## TiY3O6 [Cm, monoclinic]
MACE-MPA-0 (machine-learned potential) results
volume: 14.3 Å³/atom

## indium mononitride [F-43m, cubic], uniaxially strained by -2% along [111]
GFN1-xTB (tight binding) results
remark: without LO-TO splitting
highest-frequency Γ mode without LO–TO splitting: 431 cm^-1
lab value: InN (F-43m): highest zone-centre phonon 457 cm⁻¹ (film, Raman scattering)

## hafnium titanate [R-3m, rhombohedral], P = 5 GPa
PBEsol results
ΔV/V0: -1.782 %

## SnSiGe2 [R3m, rhombohedral], uniaxially strained by -2.4% along [0001]
PBEsol results
average transverse strain: 0.477 %

## alpha-V2O5 [Pmmn], -3.6% biaxial strain in the (001) plane
r²SCAN results
remark: doubtful
CBM effective mass: 3.79 m₀

## Cd3Zn3S5Se [P3m1], +3% uniaxial strain along [11-20]
PBEsol+D3 results
computed E_gap: 1.04 eV

## TiZrBa2O6 [Fm-3m, cubic]
PBE results
ΔE relative to P4/mmm: -9.67 meV/atom

## Sn2SSe [Amm2, orthorhombic]
rVV10 results
cell length a: 4.267 angstrom
unit cell dimension b: 4.243 angstrom
c lattice constant: 11.87 angstrom
density: 5.387 g/cm³
average nearest-neighbour interatomic distance: 2.694 angstrom
minimum first-shell distance around Sn: 2.624 angstrom

## TiTaC2 [Pmmn]
r²SCAN+rVV10 results
mean density of states in a window of roughly ±0.2 eV centred on EF: 0.282 states/eV per atom

## HfSSe [P-3m1, trigonal], P = 8 GPa
LDA results
remark: without LO-TO splitting
highest-frequency Γ mode without LO–TO splitting: 353 cm^-1

## Ag2MgSiS4 [I-42m, tetragonal]
MACE-MPA-0 (machine-learned potential) results
energy relative to the I-4 ordering: 20.34 meV/atom

## InAlSb2 [Ima2, orthorhombic]
PBE results
remark: doubtful: it includes the strain energy of another functional's geometry
energy relative to the P-4m2 ordering: 3.195 meV/atom

## HfSi [Cmmm]
LDA results
lowest optical-branch frequency at the BZ center (negative for an imaginary mode): 95.53 cm^-1

## B20 nickel monosilicide [P2_13, cubic], biaxial ε∥ = +2%, (001) plane
PET-OMat-S (machine-learned potential) results
strain energy Es: 4.333 meV/atom
mean in-plane normal stress in the tension-positive convention: 3.192 GPa

## AlGaZnO4 [Imma, orthorhombic], biaxial ε∥ = +1.5%, (100) plane
r²SCAN results
volume: 10.1 Å³/atom

## GaIn2AlAs4 [P-42m, tetragonal]
r²SCAN results
CBM effective mass: 0.05 m₀

## Al3BiO6 [Cm, monoclinic]
HSE06@PBE results
computed minimum direct band gap: 2.713 eV

## Zn5S2SeTe2 [C222]
MACE-MPA-0 (machine-learned potential) results
volume: 24.5 Å³/atom

## gallium monotelluride, two-dimensional (2D) nanosheet, in-plane uniaxial ε = +3%, ⊥ shortest lattice translation
r²SCAN results
electron affinity (EA): 3.85 eV

## Al2Ga3InN6 [Cm, monoclinic], biaxial ε∥ = +1.5%, (001) plane
PBE results
directionally averaged hole effective mass (harmonic mean): 0.565 m₀
strain energy Es: 5.987 meV/atom
mean in-plane normal stress in the tension-positive convention: 5.309 GPa

## alpha-lanthanum metaborate, biaxial ε∥ = +1.2%, (001) plane
PBEsol results
remark: doubtful
CBM effective mass: 9.26 m₀

## Ga4PAsSb2 [Pm, monoclinic], uniaxially strained by +1.2% along [100]
PBE results
cell length a: 5.965 angstrom
unit cell dimension b: 4.172 angstrom
c lattice constant: 8.372 angstrom
density: 5.007 g/cm³
average nearest-neighbour interatomic distance: 2.493 angstrom
minimum first-shell distance around P: 2.398 angstrom

## Fe4Co3Ni [Im-3m]
PBEsol results
net magnetization: 2.07 μB per atom

## Ta2Fe4O9 [P-3c1, trigonal]
PBE results
net magnetization: 1.07 μB per atom